Calculated properties

B1 aluminium arsenide, Hg<sub>Al</sub>, 1/16 substitution by DFT (r2SCAN) (remark: doubtful) => substitutional energy 1.42 eV
monoclinic zinc tin trioxide (C2/m) by DFT-PBE => electron band mass 0.16 m₀
trigonal Co-Cu compound Co<sub>2</sub>Cu (P-3m1) by MEAM (force field) => incompressibility 193 GPa
FeCoPt (Imm2), (100) surface, 5.3 Å film by RPBE => workfunction 4.35 eV
hexagonal CrMoCN (P-6m2) by DFT (r2SCAN) => incompressibility 361 GPa
trigonal magnesium cadmium zinc sulfide Mg<sub>2</sub>CdZn<sub>3</sub>S<sub>6</sub> (P3m1), Bi<sub>Mg</sub> (site 2 of 2), 1/6 substitution by DFT-PBE (remark: doubtful) => total spin magnetic moment of the cell 0.334 μ_B, maximum site-projected spin moment 0.103 μ_B
tetragonal Y<sub>2</sub>PBr<sub>3</sub> (P4/mmm) by DFT-PBE (remark: doubtful: it includes the strain energy of another functional's geometry) => heat of formation -1.51 eV per atom
orthorhombic Au-Cu-Sn compound AuCuSn<sub>8</sub> (C222) by PW91 (remark: doubtful: it includes the strain energy of another functional's geometry) => heat of formation 0.05 eV per atom
monoclinic IrNi<sub>3</sub>GeSi<sub>3</sub> (Pm) by optB88-vdW => DOS within ~0.4 eV of E<sub>F</sub> 0.287 states/eV per atom
ε-Ti2N (P42/mnm) by revPBE => V/N 12.6 A^3/atom [experimental value: volume = 12.37 Å³/atom (diffraction)]
rhombohedral Si<sub>7</sub>CGe<sub>6</sub> (R3m) by GFN1-xTB (tight binding) => DOS within ~0.4 eV of E<sub>F</sub> 0.093 states/eV per atom
ZrTiO4 (Pmma), Nb substituting for Ti, 1 in 8 by DFT-PBEsol (remark: doubtful) => total spin magnetic moment of the cell 0.104 μ_B, maximum site-projected spin moment 0.014 μ_B
triclinic In<sub>4</sub>Ga<sub>2</sub>As<sub>3</sub>P<sub>3</sub> (P1) by DFT-PBEsol (remark: doubtful: it relaxed to a cell whose proportions differ from the given one's by over 8%) => V/N 24.8 A^3/atom
tetragonal Mn-Fe-Co compound MnFeCo (I4mm), (1 0 0) slab, 7.0 Å thick film by PET-OMat-S (machine-learned potential) => γ<sub>surf</sub> 2.48 J m⁻²
monoclinic SiGe<sub>3</sub>O<sub>8</sub> (C2), In<sub>Si</sub>, 1/4 substitution by DFT-PBEsol => substitutional energy 7.31 eV
rhombohedral Sn<sub>2</sub>S<sub>3</sub>Se (R-3m) by DFT (r2SCAN) => V/N 24.6 A^3/atom